Computed values

Calculations on intermetallic ZrMn$_3$Pd$_{12}$ (P4/mmm) with r2SCAN yield a volume of 15.2 Å³ per atom. Experiment gives unstrained Li3PO4 (Pnma) a volume of 9.89 Å³/atom (diffraction). With r2SCAN, we obtain for Li3PO4 (Pnma) (+2% biaxial strain in the (010) plane) a volume of 10.0 Å³ per atom. Calculations on CaRuC (P4/nmm) (at 3 GPa) with r2SCAN+SOC yield a volume of 18.1 Å³ per atom. Calculations on the barium strontium magnesium silicide BaSrMg$_2$Si$_2$ (P4mm) (uniaxial strain ε = -1.2% along [100]) with BEEF-vdW yield a volume of 27.0 Å³ per atom. Calculations on the zirconium aluminum boride Zr$_2$AlB (R$\bar{3}$m) with r2SCAN+rVV10 yield a volume of 18.2 Å³ per atom. With PET-MAD-S 1.6 (machine-learned potential), we obtain for Zn$_6$Si$_2$NF (Fm$\bar{3}$m) a volume of 14.8 Å³ per atom. With PBEsol, we obtain for MnAl12 (Im-3) (-0.75% uniaxial strain along [111]) a volume of 15.7 Å³ per atom. With LDA, we obtain for PSO (I4/mmm) a volume of 13.0 Å³ per atom. With PBEsol, we obtain for SrAsH (R3m) (ε$_{biax}$ = +0.75% in the (0001) plane) a volume of 21.6 Å³ per atom. Calculations on Fe3Se2 (Cmcm) with PBEsol yield a volume of 13.3 Å³ per atom. With PBEsol, we obtain for Pd$_2$Pt$_2$La$_4$As$_3$P (Cm) (Imm2-ordered) a volume of 21.5 Å³ per atom. With MACE-MPA-0 (machine-learned potential), we obtain for intermetallic NbMo$_8$ (I4/mmm) a volume of 16.0 Å³ per atom. With rev-vdW-DF2, we obtain for the vanadium manganese telluride VMn$_3$Te$_8$ (R$\bar{3}$m) a volume of 25.8 Å³ per atom. With LDA, we obtain for Tl$_2$HCl (P4/mmm) a volume of 26.1 Å³ per atom. Calculations on intermetallic LuHfIn (P4/nmm) with MACE-MPA-0 (machine-learned potential) yield a volume of 25.1 Å³ per atom. Calculations on the lithium mercury indium sulfide LiHg$_2$InS$_4$ (Pmn2$_1$) with PBEsol yield a volume of 23.8 Å³ per atom. Calculations on the lithium cobalt selenide LiCoSe$_2$ (R$\bar{3}$m) with OFR2 yield a volume of 16.4 Å³ per atom. With PET-OMAD-S+D3(BJ) (machine-learned potential), we obtain for In$_4$Ga$_2$As$_3$Sb$_3$ (P3m1) a volume of 28.5 Å³ per atom. With N12, we obtain for intermetallic SrMgAg$_2$Au$_3$ (C2) a volume of 20.1 Å³ per atom. Calculations on TlLaSeTe (P$\bar{6}$m2) (ε$_{biax}$ = -1.6% in the (0001) plane) with r2SCAN yield a volume of 34.6 Å³ per atom. With rev-vdW-DF2, we obtain for NbSiSe (P4/nmm) (ε$_{biax}$ = -1.6% in the (001) plane) a volume of 18.1 Å³ per atom. Measurements on Zn2V2O7 (C2/m) find a volume of 12.71 Å³/atom (diffraction). With r2SCAN, we obtain for thortveitite-type zinc pyrovanadate a volume of 12.1 Å³ per atom. With rVV10, we obtain for InSb$_5$Te$_9$ (P3m1) a volume of 33.9 Å³ per atom. With HSE06, we obtain for Zn$_5$MgSe$_2$Te$_4$ (P3m1) (ε$_{biax}$ = +1.2% in the (0001) plane) a volume of 28.2 Å³ per atom.